Calculated properties

Formula  Symmetry  Case  Method  Atomic volume [A^3/atom]  observed
monoclinic Mg2Hg2TeSe3  Cm  -  SevenNet-0 (machine-learned potential)  30.4  -
tetragonal SrYAg2  P4/mmm  -  PET-OMAD-S (machine-learned potential)  25.6  -
B2 CoAl  -  -  r²SCAN  11.3  -
TlInZnSiTe4  I222  +1.5% uniaxial strain along [100]  HISS  30.9  -
HfZrTiSe6  P312  at 2 GPa  rVV10  23.6  -
tetragonal ZrInSi2  P4/mmm  -  LAK  18.7  -
hexagonal MoPd3  P63/mmc  -  PET-OMat-S (machine-learned potential)  15.1  -
monoclinic Y10PN  P2/m  -  r²SCAN  29.3  -
CsZnSb  P-6m2  -  WC  35.2  -
trigonal Cd2SnS2Te  P3m1  -  r²SCAN  24.1  -
phi-AgIn2  I4/mcm  -  HISS  22.4  volume = 22.17 Å³/atom (diffraction)
cubic Be4Se3O  P-43m  +2% uniaxial strain along [110]  PET-OMat-S (machine-learned potential)  14.5  -